First-principles data

Within MACE-MPA-0 (machine-learned potential), K2HOCl (P21/m) is found to have a minimum optical phonon frequency ω_min at the Γ point (imaginary modes negative) of 54.40 cm⁻¹. ZnLa2 (C2/c, monoclinic) was studied in HSE06 hybrid DFT, where its theoretical energy band gap equals 0.00 eV. Within DFT (PBEsol), Ra2SrWO6 (C2/m, monoclinic) is found to have a bulk modulus B of 112 GPa. In3Al2NP4 (Imm2, orthorhombic) was studied in GFN1-xTB (tight binding), where its Debye temperature ΘD from the average sound velocity equals 323.5 K. Within r2SCAN meta-GGA, ZrPt (Pmma) (remark: without LO-TO splitting) is found to have a highest Γ-point phonon frequency of 195 cm⁻¹. Sr2PbSnO6 (P21/c, monoclinic) was studied in HSE06 hybrid DFT, where its formation energy from the elements equals -1.98 eV per atom. lithium nitrate (LiNO3) (R-3c, rhombohedral) was studied in SevenNet-l3i5 (machine-learned potential), where its minimum optical phonon frequency ω_min at the Γ point (imaginary modes negative) equals 121.1 cm⁻¹. NaLi7O4 (Imm2) was studied in HSE06 hybrid DFT, where its maximum zone-centre vibrational frequency of the computational cell equals 678.2 cm⁻¹. Within PET-OMat-S (machine-learned potential), L12 TiIr3 (Pm-3m, cubic) is found to have a minimum optical phonon frequency ω_min at the Γ point (imaginary modes negative) of 123.1 cm⁻¹. Within HSE06 hybrid DFT, MgHgSe2 (I-42d) (remark: without LO-TO splitting) is found to have a highest Γ-point phonon frequency of 285 cm⁻¹. Within DFT (PBEsol), Bi4O7 (P-1, triclinic) ((100) biaxial strain, ε = -1.5%) is found to have a theoretical Eg (direct) of 1.173 eV. Experiment gives unstrained Bi4O7 (P-1) a band gap of 1.89 eV (optical gap quoted from earlier work). Within SCAN+rVV10, SnGeBi2Te5 (R3m) is found to have an atomic volume of 32.4 Å^3/atom.